Calculated properties

* cubic perovskite lead titanium oxide: SevenNet-l3i5+D3(BJ) (machine-learned potential) atomic volume 12.3 A^3/atom [measured: PbTiO3 (P4mm): volume 12.63 Å³/atom (diffraction)]
* PbHg4S5 [Imm2], -2% biaxial strain in the (100) plane: PBE atomic volume 28.1 A^3/atom
* monoclinic IrCu2Al6 intermetallic [P2/m], at 12 GPa: r2SCAN atomic volume 15.0 A^3/atom
* tetragonal magnesium cadmium iron oxide Mg6CdFeO8 [P4/mmm], +0.5% biaxial strain in the (001) plane: PET-OMat-S (machine-learned potential) atomic volume 10.5 A^3/atom
* tetragonal HfGeZrTiO8 [I-4], +2.4% biaxial strain in the (001) plane: PET-MAD-S 1.6+D3(BJ) (machine-learned potential) atomic volume 10.8 A^3/atom
* monoclinic calcium titanium chloride CaTiCl5 [C2/c], +1.5% uniaxial strain along [001]: PET-OMat-S (machine-learned potential) atomic volume 27.6 A^3/atom
* orthorhombic ordered WS1.5Se0.5 [Imm2]: rev-vdW-DF2 atomic volume 18.7 A^3/atom
* RhCuAl4 [P4/mmm], at 3 GPa: PBEsol atomic volume 15.9 A^3/atom
* orthorhombic RuNiCu2Al4 intermetallic [Pmmm]: PBE atomic volume 13.1 A^3/atom
* rhombohedral germanium monotelluride, at 1 GPa: PBEsol atomic volume 26.6 A^3/atom [measured: GeTe (Fm-3m) at ambient pressure: volume 26.81 Å³/atom (diffraction)]
* PtAl4 [I4/m]: EAM (force field) atomic volume 15.5 A^3/atom
* tetragonal mercury tin zinc oxide HgSn2ZnO4 [P4mm]: rev-vdW-DF2 atomic volume 17.1 A^3/atom
* rhombohedral TlGeI3 [R3m]: PBEsol atomic volume 39.5 A^3/atom
* simple cubic elemental silicon: revPBE atomic volume 16.4 A^3/atom [measured: Si (Fd-3m): volume 20.02 Å³/atom (300 K, diffraction)]
* tetragonal tantalum zirconium carbide Ta3Zr2C5 [I4/mmm]: PBEsol atomic volume 11.6 A^3/atom
* L12 Pt3In: LDA atomic volume 15.6 A^3/atom [measured: volume 15.86 Å³/atom (diffraction)]
* trigonal AgCuAl intermetallic [P3m1], -2.4% uniaxial strain along [0001]: PET-OMAD-S (machine-learned potential) atomic volume 14.4 A^3/atom
* Na2ZnHgBr6 [P4/mmm], at 4.5 GPa: PET-OMAD-S (machine-learned potential) atomic volume 27.0 A^3/atom
* tetragonal hafnium zirconium titanium oxide Hf2ZrTiO8 [P-4m2], at 1.5 GPa: AM05+U atomic volume 10.6 A^3/atom
* monoclinic In8N5As3 [Pm]: PBE atomic volume 20.3 A^3/atom
* cubic cesium rubidium hafnium iodide CsRbHfI6 [F-43m]: PBEsol atomic volume 42.0 A^3/atom
* trigonal ordered HfS0.5Se1.5 [P3m1]: LDA atomic volume 22.6 A^3/atom
* Co3Pt2Cu3 [P4mm]: PET-OMat-S (machine-learned potential) atomic volume 12.6 A^3/atom
* monoclinic Mg2Cd2P2BrCl [C2]: PBE atomic volume 28.9 A^3/atom
* Sr2TiTaO6 [P4/mmm], -1.5% uniaxial strain along [100]: WC atomic volume 12.4 A^3/atom
* cubic ZrNi2 intermetallic [Fd-3m]: PET-MAD-S 1.6 (machine-learned potential) atomic volume 13.8 A^3/atom [measured: volume 13.78 Å³/atom (diffraction)]
* orthorhombic ZrGe3O8 [C222]: rigid-ion Morse (force field) atomic volume 11.2 A^3/atom
* rhombohedral copper magnesium selenide CuMgSe2 [R3m], +2% uniaxial strain along [0001]: PET-OMat-S (machine-learned potential) atomic volume 23.9 A^3/atom
* orthorhombic BaSrZrRuO6 [Pmmm]: PBE (remark: doubtful) atomic volume 13.8 A^3/atom
* TaC [P63/mmc], started as NiAs type: PBEsol atomic volume 11.5 A^3/atom [measured: TaC (Fm-3m): volume 11.04 Å³/atom (diffraction)]
* orthorhombic ordered Sn0.5Ge0.5O2 [Cmmm], -1.5% uniaxial strain along [010]: PBE atomic volume 11.0 A^3/atom
* Mg2CdZnO4 [Pm]: PBEsol atomic volume 12.9 A^3/atom